ZnV3O7 (Pnma) / r²SCAN+U / average volume per atom: 12 Å³ per atom
TiNb3Ru4 (P4/mmm) / DFT (r2SCAN) / average volume per atom: 15 Å³ per atom
PdPt2Te4 (C2/m) / DFT (r2SCAN) / average volume per atom: 24 Å³ per atom
Cu3ZnGa (Cmcm) / DFT (r2SCAN) / average volume per atom: 13 Å³ per atom
Mg2Cu3Ge (P63/mmc) / DFT (r2SCAN) / average volume per atom: 14 Å³ per atom
Na6Cu9(PO4)8 (P-1) / r²SCAN+U / average volume per atom: 11 Å³ per atom; vs experimental value: volume 11.40 Å³/atom (diffraction)
Ag6Zn3Al2 (R-3m) / DFT (r2SCAN) / average volume per atom: 16 Å³ per atom
LiCoTiSe3 (P21/m) / DFT (r2SCAN) / average volume per atom: 21 Å³ per atom
Ba2RhPtGa (P4/nmm) / DFT (r2SCAN) / average volume per atom: 29 Å³ per atom
Ag3(CO3)2 (P-1) / r²SCAN+rVV10 / average volume per atom: 13 Å³ per atom
BaCa2In6O12 (P-6) / DFT (r2SCAN) / average volume per atom: 13 Å³ per atom
LuRhGe (Pnma) / DFT (r2SCAN) / average volume per atom: 18 Å³ per atom; vs experimental value: volume 17.73 Å³/atom (diffraction)
SrUN2 (R-3m) / DFT (r2SCAN) / average volume per atom: 17 Å³ per atom
HoMoO4Cl (C2/m) / DFT (r2SCAN) / average volume per atom: 17 Å³ per atom
CoCr3(PO4)4 (Pm) / r²SCAN+U / average volume per atom: 11 Å³ per atom
Y5ZrBi6 (C2/m) / r²SCAN+rVV10 / average volume per atom: 30 Å³ per atom